Simulation summary

[GGA-PBEsol] monoclinic Sr₂Na₄SeS₃ (Cm): volume = 24.9 Å³ per atom
[HISS] Co3Si (P63/mmc): density of states within about 0.4 eV of the Fermi level = 0.451 states/eV per atom
[TASK] trigonal MgZn₂P₂ (P3̄m1): hole mass (harmonic mean over directions) = 0.357 m_e
[r²SCAN] YSc6Se7S (P-4m2), middle pair: lattice constant a = 7.692 Å, lattice constant c = 10.87 Å, shortest distance between the two S atoms = 5.436 Å
[optB88-vdW] A15 V₃Sn, Mo atom occupying a vanadium lattice site, 16.7% Mo: density of states within about 0.4 eV of the Fermi level = 1.229 states/eV per atom
[HSE12s] tetragonal Pd₈Ge (I4/mmm), neutral Pd vacancy (next to 1 Ge and 11 Pd), 27-atom cell: density of states within about 0.4 eV of the Fermi level = 0.729 states/eV per atom
[PBEsol+SOC] cubic TiMnRuSn (F4̄3m), (110) surface, 4.3 Å film (remark: doubtful): density of states within about 0.2 eV of the Fermi level = 0.922 states/eV per atom, largest spin moment on one atom = 2.889 μB, largest orbital moment on one atom, in size = 0.034 μB
[r²SCAN] rhombohedral Zr₃ON (R3c): density = 6.990 g/cm³, mean distance to the nearest neighbour = 2.259 Å, lattice constant a = 5.644 Å, lattice constant c = 15.69 Å, mean distance from O to its 6 nearest neighbours = 2.294 Å, mean distance from N to its 6 nearest neighbours = 2.279 Å
[r2SCAN+D3(BJ)-ATM] La3GaO (C2/m): volume = 28.5 Å³ per atom
[GGA-PBEsol] tetragonal Zr₂Co (I4/mcm): volume = 17.7 Å³ per atom [lab value: volume = 18.62 Å³/atom (diffraction)]
[PET-OMat-S (machine-learned potential)] monoclinic CoFePtNi (P2/m): volume = 12.5 Å³ per atom
[GGA-PBEsol] cubic NaBa₄B₃N₆ (Im3̄m), C atom occupying a N lattice site, 1 in 12: substitution energy = 4.00 eV
[r2SCAN+D3(BJ)-ATM] trigonal Zr₃VIn₂C₂ (P3m1), B atom occupying a C lattice site (next to 3 V and 3 Zr), 1 in 8: spin polarisation near the Fermi level = 5.10 %, largest spin moment on one atom = 1.161 μB
[r²SCAN] tetragonal In₄NAs₃ (P4̄m2), neutral In vacancy (next to 4 As), 32-atom cell: mean outward shift of the defect site's first shell of neighbours = -0.354 Å, largest shift of a host atom = 0.363 Å
[r2SCAN+rVV10] trigonal WMoS₂SeTe (P3m1), neutral Te vacancy (site 2 of 2), 36-atom cell: mean outward shift of the defect site's first shell of neighbours = -0.080 Å, largest shift of a host atom = 0.096 Å
[MACE-MPA-0+D3(BJ) (machine-learned potential)] ScO (R-3m), (11-20) surface, 8.2 Å film: surface energy = 1.11 J/m²
[MACE-MPA-0 (machine-learned potential)] triclinic ScAl₅As₅Se (P1): volume = 19.0 Å³ per atom
[PET-OMat-S (machine-learned potential)] orthorhombic Y₂Ni₃ (Cmce): lowest optical phonon at the zone centre (negative if imaginary) = 61.47 cm⁻¹
[LAK] chalcopyrite CuAlS2 (I-42d): calculated widest gap near the Fermi level = 2.556 eV, calculated gap between filled and empty levels = 2.556 eV [lab value: band gap = 3.5 eV (chalcopyrite, direct)]
[r²SCAN] Ba2IrPdIn4 (Amm2), (010) surface, 4.5 Å film: density of states within about 0.2 eV of the Fermi level = 0.529 states/eV per atom
[r²SCAN] monoclinic La₃LuO₆ (Cm): calculated band gap = 4.29 eV
[r²SCAN] tetragonal Sc₄AuZn₃ (P4/mmm), Li atom occupying a Zn lattice site (site 3 of 3), 1 in 12: lattice constant a = 4.737 Å, lattice constant c = 6.680 Å, mean distance from the doped site to its 8 nearest neighbours = 2.919 Å, change in volume per atom = 0.481 %
[OFR2] tetragonal Y₄P₃Se (I4/mmm), neutral native P interstitial, 32-atom cell, from the pure elements (remark: doubtful: it includes the strain energy of another functional's geometry): defect formation energy = 3.00 eV
[vdW-DF-C09] Fe8Ir (I4/mmm), (100) surface, 8.5 Å film: net moment = 2.50 μB per atom